{"compound": "anti-CdCl2-type cesium oxide", "system": "+2.4% biaxial strain in (0001), no Poisson relaxation", "method": "PBEsol+D3(BJ)", "theoretical smallest valence-to-conduction band gap at the same k-point [eV]": 1.879, "experiment": "unstrained Cs2O (R-3m): smallest direct gap 2.2 eV (powder, 4.2 K, optical absorption)"}
{"compound": "In₃AlN₄", "space_group": "No. 8", "system": "+1.5% biaxial strain in (001), no Poisson relaxation", "method": "HSE06@PBE", "theoretical smallest valence-to-conduction band gap at the same k-point [eV]": 1.228}
{"compound": "silver aluminate (AgAlO₂)", "space_group": "No. 194", "method": "PBEsol", "lowest zone-center optical phonon frequency (negative if imaginary) [cm^-1]": 48.60, "ε∞ (isotropic average)": 5.947, "polarization-averaged long-wavelength refractive index": 2.438, "linear birefringence (e-ray index minus o-ray index)": -0.170}
{"compound": "cubic perovskite lead metastannate", "system": "pressure: 4 GPa", "method": "vdW-DF", "cell volume per atom [Å^3/atom]": 14.5, "experiment": "PbSnO3 (Fd-3m) at ambient pressure: volume 15.39 Å³/atom (diffraction)"}